Computed values

[DFT-r2SCAN] Li3Pt2Y(0001) surface (P-3m1): surface energy σ = 0.74 J/m^2
[DFT-r2SCAN] NaAg3HfS4 (P-43m), (221) surface: surface energy σ = 0.52 J/m^2
[r2SCAN+U+rVV10] CuNi3O4 (Cmmm): bulk modulus = 202 GPa
[DFT-r2SCAN] CaO4Ru (I41/a): calculated Eg^dir = 0.88 eV
[r2SCAN+rVV10] AgF6LiTi(10-10) surface (P-31c) (remark: about 0.7 eV more on a face of like energy): semi-local DFT electron affinity (EA) = 3.65 eV, VBM depth below vacuum (semi-local functional) = 6.11 eV
[the study of a defect in DD-RSH-CAM (with r2SCAN's lattice and size correction)] rock-salt magnesium monosulfide, Ag_Mg center: donor level below the CBM (DD-RSH-CAM) = 3.77 eV, defect acceptor level above the VBM (DD-RSH-CAM) = 1.05 eV, deepest defect level from the nearest band edge (DD-RSH-CAM) = 1.05 eV
[DFT-HSE06] stannous sulfide (Pmn21): calculated Eg^dir = 1.26 eV [measured: SnS (orthorhombic, Pnma): smallest direct gap 1.3 eV (bulk)]
[DFT-r2SCAN] Ca3F2O12Ta4 (R-3m): net magnetization = 0.00 μB per atom
[DFT-r2SCAN] NbTa4W4 (I4/mmm): V/N = 16.9 Å³ per atom
[the study of doping limits (r2SCAN+rVV10, against HSE06's band edges)] In4S3 (Pnnm): n-type doping limit below the conduction band minimum = -0.05 eV, p-type doping limit above the VBM = 0.51 eV
[r2SCAN+D4] yttrium hypocarbide electride(10-14) surface: workfunction = 2.73 eV [measured: Y2C (R-3m): work function 2.9 eV (polycrystal, photoelectron spectroscopy)]
[DFT-r2SCAN] Ni16Si7V6 G-phase: net magnetization = 0.12 μB per atom
[DFT-r2SCAN] B2TaW (Amm2): V/N = 10.8 Å³ per atom
[DFT-r2SCAN] CaZnIn (Pnma): mass density = 5.16 g/cm^3, energy above the convex hull of competing phases = -12 meV per atom, E_coh per atom = 2.45 eV atom⁻¹, density of states at the Fermi level = 0.36 per eV per atom
[DFT-r2SCAN] KPZn (P63/mmc): V/N = 24.1 Å³ per atom [measured: volume 24.48 Å³/atom (diffraction)]
[DFT-r2SCAN] AlCoV (Cmcm): maximum atomic magnetic moment μ_max = 0.63 Bohr magnetons, saturation magnetisation μ_0M_s = 0.00 T, Fermi-level spin polarization magnitude = 0.00 %, energy of the lowest non-ferromagnetic order relative to the ferromagnetic state = -8 meV per magnetic atom
[an optimally tuned hybrid (PBE-based)] strontium yttrium tantalate (I4/m): tuned SR EXX fraction = 26.1 %, Wannier spread Ω of the orbital used for tuning = 1.27 Å²
[r2SCAN+rVV10] Cd4S2SeTe(110) surface (I-42m): semi-local DFT electron affinity (EA) = 4.82 eV, VBM depth below vacuum (semi-local functional) = 5.91 eV
[G0W0 with spin-orbit coupling] rhombohedral diarsenic tritelluride: calculated bandgap energy = 0.32 eV [measured: As2Te3 (C2/m): band gap 1.0 eV (298 K)]
[DFT-r2SCAN] Co2Ga4Mn (P4/mmm): mass density = 7.85 g/cm^3, energy above the convex hull of competing phases = 31 meV per atom, E_coh per atom = 3.62 eV atom⁻¹, density of states at the Fermi level = 0.34 per eV per atom
[DFT-r2SCAN] AuZn2Zr(310) surface (Cmcm) (remark: perhaps lowered by a distortion): surface energy σ = 1.46 J/m^2
[DFT-HSE06] N2Sr2Zn (I4/mmm): formation energy per atom = -0.53 eV atom⁻¹
[DFT-r2SCAN] PdTl2(211) surface (I4/mcm): surface energy σ = 0.52 J/m^2
[r2SCAN+rVV10] Cs3In2I7 (I4/mmm): mass density = 4.49 g/cm^3, energy above the convex hull of competing phases = 26 meV per atom, E_coh per atom = 2.66 eV atom⁻¹, density of states at the Fermi level = 0.16 per eV per atom
[DFT-r2SCAN] Cu3Ga8Ni2 (R-3m): mass density = 7.61 g/cm^3, energy above the convex hull of competing phases = 8 meV per atom, E_coh per atom = 3.58 eV atom⁻¹, density of states at the Fermi level = 0.22 per eV per atom
[r2SCAN+rVV10] As4HgSn2Zn (I-4): V/N = 26.5 Å³ per atom
[r2SCAN+rVV10] SbTe2Y3 (Immm): calculated bandgap energy = 0.00 eV
[r2SCAN+rVV10] ordered Sn0.9375Ge0.0625H4(011) surface (P1): surface energy σ = 0.09 J/m^2
[RPBE] Mn2VGe (Fm-3m), (110) surface (remark: relaxed again to a volume 12% smaller than its try's): O adsorption energy (RPBE) = -1.48 eV, C adsorption energy (RPBE) = 1.28 eV, RPBE adsorption energy difference E_ads(C) − E_ads(O) = 2.76 eV
[r2SCAN+rVV10, averaged at 300 K] rubidium lanthanum tungstate (C2/m): avg. mh* = 5.30 m_e
[DFT-HSE06] monoclinic dibarium titanate: net magnetization = 0.00 μB per atom
[DFT-PBEsol] InTaSe2 (P-6m2): mass density = 8.20 g/cm^3, energy above the convex hull of competing phases = -1 meV per atom, density of states at the Fermi level = 0.37 per eV per atom